DFT results

| Formula | Symmetry | System | Theory | Result | measured |
|---|---|---|---|---|---|
| 1T-niobium disulfide | - | P = 2 GPa | HLE17 | calculated band gap 0.0 eV | NbS2 (P63/mmc) at ambient pressure: band gap 0 eV (a metal, no gap) |
| InAl2C | P63/mmc | - | OFR2 | cell volume per atom 15 Å³ per atom | - |
| Ba3Mg6Pt3Ag2Au | Fmm2 | (010) plane strained biaxially by +1.5% | r2SCAN | strain energy 2.797 meV per atom; mean biaxial stress (tension positive) 1.166 GPa | - |
| CdPbCu4O6 | Pmm2 | - | PBEsol+U | DOS within ~0.4 eV of EF 0.313 states/eV per atom | - |
| LaZnAg3Si2 | Amm2 | - | SevenNet-l3i5 (machine-learned potential) | Voigt–Reuss–Hill shear modulus 24.26 GPa; Young's modulus E in the Hill approximation 66.71 GPa; Poisson's ratio (Hill) 0.375; polycrystalline longitudinal sound velocity 4.079 km s⁻¹; speed of sound (shear waves, polycrystal) 1.824 km s⁻¹; Debye temperature (elastic) 229.6 K | - |
| Ti5Si | Cmmm | - | r2SCAN | cell volume per atom 16 Å³ per atom | - |
| Ag2Al | Pnma | - | r2SCAN | cell volume per atom 16 Å³ per atom | - |
| TaReTe4 | Pmmn | - | LDA | formation enthalpy -0.2 eV/atom | - |